Calculated properties

We ran DFT-PBE on a sheet of GeSe (+3% biaxial strain in its plane) and found that its E_strained − E_unstrained is 10.92 meV atom⁻¹ and its mean in-plane 2D stress (positive = tensile) is 1.237 N/m.
In experiments on PdFe (P4/mmm), the ordered moment is 3.01 μB (for Fe, extrapolated from room temperature to 0 K, by neutron diffraction). We ran DFT-PBE on L10 PdFe and found that its electronic DOS in a window of about ±0.2 eV centered on the Fermi energy is 0.711 states/eV per atom, its avg. Fermi velocity vF is 4.442 10⁵ m/s, its spin polarization near the Fermi level is -58.83 % and its largest on-site spin moment is 3.119 μB.
We ran hybrid DFT (HSE06) on GeTiO4 (F-43m) (on the lattice of GeSiO4) and found that its calculated minimum direct band gap is 6.993 eV.
In the lab, AlN (P63mc) at ambient pressure shows a C44 of 118 GPa. We ran MACE-MPA-0+D3(BJ) (machine-learned potential) on wurtzite AlN (P63mc) (under 10 GPa) and found that its single-crystal elastic constant C44 is 122.9 GPa.
When CdMnC2O6 (R-3) is calculated with DFT (r2SCAN), the largest on-site spin moment is 4.590 μB.
When YLuO3 (P3m1) is calculated with DFT-PBEsol, the bulk modulus K is 159 GPa.
We ran r2SCAN+D3(BJ) on GaAlNAs (Pmm2) (at the lattice parameters of GaAlNP) and found that its electronic DOS in a window of about ±0.2 eV centered on the Fermi energy is 0.099 states/eV per atom.
We ran HSE03 on Pb4SSeTe2 (P2/m) (+5.4% shear strain between [100] and [010]) and found that its calculated E_gap is 0.65 eV.
We ran DFT-PBE on CrMnZnAl9 (P-6m2) and found that its ρ is 3.609 g cm⁻³, its mean distance to the closest neighbouring atom is 2.601 Å, its lattice parameter along the a axis is 8.560 Å, its unit-cell edge length c is 3.010 Å and its average distance from the Cr site to its 11 nearest neighbors is 2.673 Å.
We ran DFT-PBEsol on Ta2VC3 (C2/m) (C2/m order) and found that its enthalpy of formation is -0.59 eV/atom.
We ran DFT (LDA) on TiTaRu2 (P2/m) (on the lattice of TiTaAl2) and found that its calculated E_gap is 0.00 eV.
We ran DFT (r2SCAN) on PbAl (R-3m) (remark: doubtful: the k-mesh, or the interpolation on it, may be too coarse) and found that its electronic DOS in a window of about ±0.2 eV centered on the Fermi energy is 0.448 states/eV per atom and its avg. Fermi velocity vF is 13.14 10⁵ m/s.
We ran DFT-PBEsol on RuOS (Pmn21) ((001) plane strained biaxially by +1.6%, remaining dimensions unchanged) and found that its E_strained − E_unstrained is 9.151 meV atom⁻¹ and its half-trace of the in-plane stress tensor (compression negative) is 7.745 GPa.
Experimentally, SrRuO3 (perovskite, Pnma) has an ordered moment of 1.4 μB (for Ru, neutron diffraction). We ran DFT (r2SCAN) on SrRuO3 (Imma) and found that its electronic DOS in a window of about ±0.4 eV centered on the Fermi energy is 0.274 states/eV per atom, its spin polarization near the Fermi level is -83.77 % and its largest on-site spin moment is 1.126 μB.
We ran DFT (LDA) on Sr2ZrRuO6 (P4/mmm) and found that its total magnetic moment per atom is 0.13 μB per atom.
When SnCO4 (I-4) is calculated with revPBE (remark: without LO-TO splitting), the highest-frequency Γ mode without LO–TO splitting is 932 cm^-1.